Calculated properties

At the HSE06 hybrid DFT level, a sheet of GaSe shows an ionisation energy of 6.20 eV.
As measured, KCl (Fm-3m) has an ionisation energy of 8.6 eV (slow-electron absorption). At the DFT-LDA level, the (110) face of sylvite (KCl) (8.8 Å slab) shows an ionisation energy of 5.80 eV.
According to r2SCAN meta-GGA, the ordered Ga0.6Al0.4Sb(100) surface (space group Imm2, no. 44) (6.5 Å slab) has an ionisation energy of 4.94 eV.
At the PBE+rVV10L level, the 2H-AlP(11-20) surface (3.9 Å slab) shows an ionisation energy of 5.99 eV.
According to DFT (PBEsol), the (11-20) surface of InAlAsSb (space group R3m) (4.3 Å film) has an ionisation energy of 5.22 eV.
According to PBE+D3(BJ), a 2D sheet of BiSbSeTe2 (space group R3m, no. 160) (1-layer slab) (remark: doubtful) has an ionisation energy of 5.51 eV.
According to DFT-LDA, the ordered AlP0.5Sb0.5(010) surface (space group Cm, no. 8) (6.2 Å slab) has an ionisation energy of 5.25 eV.
According to r2SCAN meta-GGA, the YCeNa2Se4(010) surface (space group C2/m, no. 12) (4.2 Å slab) has an ionisation energy of 4.04 eV.